We ran PBEsol on HgSiF6 in R-3 and found that its G_H is 13.75 GPa, its E_VRH is 34.87 GPa, its elastic modulus C11 is 40.63 GPa, its elastic modulus C12 is 6.43 GPa and its elastic modulus C13 is 21.83 GPa.
When GaAl3N4 in P3m1 is calculated with PBEsol, the calculated minimum direct band gap is 3.299 eV. When Al0.75Ga0.25N (alloy, wurtzite, P63mc) is measured, the band gap is 5.25 eV (film, 300 K, deep-UV photoluminescence).
We ran r²SCAN on the Y-Au-Ag-In compound YAuAgIn in F-43m and found that its electron-phonon coupling constant λ is 0.517 and its mean free path l_e of conduction electrons at room temperature is 6.857 nm.
When the Zr-Au-Al compound Zr2AuAl2 in P4/mbm is calculated with PBEsol, the room-temperature resistivity is 59 uOhm cm.